DFT (LDA) gives perovskite SrTiO3 with 1 Hf for Ti in 4 formula units ((001) film at +2% biaxial strain, space group P1, pseudocubic axes a ≤ b) (remark: not checked against measurements; for one orientation of the dopants) an a-axis lattice constant of 3.981 Å, a lattice constant b of 3.981 Å, a unit cell parameter c of 3.850 Å, a cell volume per formula unit of 61.02 Å3, an average cation–anion–cation bond angle between linked octahedra of 164.2 degrees and a largest departure of a unit-cell angle from 90° of 0.1 degrees.
DFT (LDA) predicts that perovskite-type SrTiO3 in which zinc replaces 1 of the strontium atoms in 8 formula units (stress-free, space group Amm2, pseudocubic axes a ≤ b ≤ c) (remark: not checked against measurements) has an a-axis lattice constant of 3.803 Å, a lattice constant b of 3.880 Å, a unit cell parameter c of 3.880 Å, a cell volume per formula unit of 57.24 Å3, an average cation–anion–cation bond angle between linked octahedra of 164.8 degrees and a largest departure of a unit-cell angle from 90° of 0.8 degrees.
r2SCAN+rVV10 gives polar orthorhombic (Pca21) Hf0.5Zr0.5O2 with Mg on 3.12% of the cation sites and compensating vacancies on 1.56% of the O sites ((001) film at +1% biaxial strain, one quasi-random Zr16Hf15MgO63 cell) (remark: not checked against measurements) an a-axis lattice constant of 5.294 Å, a b of 5.088 Å and a c lattice parameter of 5.045 Å.
hybrid DFT (HSE06) predicts that wurtzite GaN doped with 33.3% Sc on the cation sites, with the dopants aligned in continuous columns along the c axis (variable-cell relaxation to zero stress, Ga32Sc16N48 supercell) has an a-axis lattice constant of 3.304 Å and a c lattice parameter of 5.202 Å.
DFT (PBEsol) predicts that layered hexagonal (held flat) AlN with Yb on 16.7% of the cation sites (stress-free, one quasi-random Al40Yb8N48 cell) (remark: not checked against measurements) has an a-axis lattice constant of 3.398 Å and a c lattice parameter of 4.321 Å.
Measurements on ScAs (Fm-3m) find a = 5.46 Å (NaCl type). DFT (PBEsol) predicts that rock-salt scandium monoarsenide in Fm-3m, No. 225 has a cell parameter a of 5.410 Å.
r2SCAN+rVV10 gives layered hexagonal (held flat) GaN with La on 8.33% of the cation sites (clamped to the wurtzite phase's (0001) plane at -2% biaxial strain, one quasi-random Ga44La4N48 cell) (remark: not checked against measurements) an a-axis lattice constant of 3.183 Å and a c lattice parameter of 5.830 Å.
Experimentally, LaAl3 (P63/mmc) has a = 6.662, c = 4.609 Å (powder, X-ray diffraction). DFT (r2SCAN) gives Ni3Sn-type lanthanum trialuminide a cell parameter a of 6.725 Å and a unit-cell parameter c of 4.584 Å.
DFT (LDA) predicts that Sr-doped rocksalt ZnO with 16.7% of the cation sites substituted (fully relaxed, single Zn40Sr8O48 SQS) (remark: not checked against measurements) has an a-axis lattice constant of 4.421 Å.
As measured, NiYGe3 (Cmmm) has a = 4.06, b = 21.529, c = 4.063 Å (SmNiGe3-type orthorhombic, powder XRD, on the paper's own axes). DFT (r2SCAN) gives orthorhombic NiYGe3 in Cmmm, No. 65 (a < c < b) a cell parameter a of 4.072 Å, a lattice constant b of 21.487 Å and a unit-cell parameter c of 4.083 Å.
DFT (PBEsol) predicts that rutile-type TiO2 with 2 substitutional Y on the Ti sublattice and 1 vacancy on the O sublattice per 8-formula-unit cell (lowest-energy config. found, fully strained (101) epi film on RuO2, SG P1, ideal rutile a, b, c axes) (remark: not checked against measurements; the rutile cell is partly reconstructed) has an a-axis lattice constant of 4.644 Å, a lattice constant b of 4.475 Å, a unit cell parameter c of 3.213 Å, a cell volume per formula unit of 33.00 Å3 and a largest departure of a unit-cell angle from 90° of 7.4 degrees.
DFT (LDA) predicts that Ga0.75Sc0.25N in the flat-layer P6_3/mmc-type hexagonal structure (planarity imposed), 16.7% of cation sites occupied by Al (fully relaxed, single Ga28Sc12Al8N48 SQS) has an a-axis lattice constant of 3.387 Å and a c lattice parameter of 4.444 Å.